Calculated properties

1. La5AlSi2O13 (P21/m): HSE06 computed direct gap Eg^dir 6.16 eV
2. ZnRe2O8 (zinc perrhenate) (P-3m1): HSE06 computed direct gap Eg^dir 5.51 eV
3. SrSn3O4 (P-62c): HSEsol computed direct gap Eg^dir 2.19 eV, computed band gap with SOC 2.18 eV, calculated density 6.04 g/cc, E_compound − E_competing phases 95 meV per atom
4. Tl2Hg3Te4 (C2/c): HSE06 computed direct gap Eg^dir 1.31 eV, computed band gap with SOC 1.12 eV; vs observed: optical gap 0.9 eV (at an unstated temperature)